DFT results

Q: What does HSE give for As2 La1 Ni2 [I4/mmm, #139] (under biaxial strain of -0.75% in the (001) plane)?
A: The volume is 16.8 A^3/atom.

Q: What does GGA-PBEsol give for Al2 Au1 Ni1 [R3m, #160]?
A: The volume is 14.7 A^3/atom.

Task: estimate the LDA result for O1 Pb1 Sn1 Sr2 [P4/mmm, #123].
Answer: volume 24.7 A^3/atom

Task: estimate the SOGGA result for Ag1 Ca1 Pd1 Zn1 [R3m, #160].
Answer: volume 19.9 A^3/atom

Task: estimate the r²SCAN result for Al1 N2 Ti1 [I41/amd, #141].
Answer: volume 9.0 A^3/atom

Task: estimate the HISS result for As4 Ga2 Si1 Zn1 [I-42m, #121] (under biaxial strain of -1% in the (100) plane).
Answer: volume 21.6 A^3/atom

Task: estimate the GGA-PBEsol result for La6 N4 S1 Se1 [C2/m, #12].
Answer: volume 20.4 A^3/atom

Q: What does SevenNet-0 (machine-learned potential) give for C1 O3 Sr1 [C2/m, #12]?
A: The volume is 14.0 A^3/atom.
Experimentally, C1 O3 Sr1 (Pnma) has a volume of 12.84 Å³/atom (diffraction).

Task: estimate the GAM result for Cd3Zn4Se7 [R3].
Answer: volume 27.5 A^3/atom

Q: What does PET-OMat-S (machine-learned potential) give for Fe9Ge [C2/m]?
A: The volume is 11.6 A^3/atom.

Q: What does LDA give for Mo2 Nb1 P4 Ta1 [Pmm2, #25]?
A: The volume is 14.6 A^3/atom.

Task: estimate the r²SCAN result for Cu1 Ga1 Hg2 S2 Te2 [C2, #5].
Answer: volume 26.4 A^3/atom

Q: What does MACE-MPA-0 (machine-learned potential) give for Ag5 Ni1 [Cmmm, #65] (under biaxial strain of -0.75% in the (001) plane)?
A: The volume is 16.8 A^3/atom.

Q: What does HSE give for Ge1 Ru1 Si2 Y1 [Fmm2, #42]?
A: The volume is 17.4 A^3/atom.

Q: What does HSE give for Au1 Cu2 P1 S4 [I-42m, #121]?
A: The volume is 18.6 A^3/atom.

Q: What does r²SCAN give for Ge1 O8 Pb3 [R-3, #148]?
A: The volume is 11.7 A^3/atom.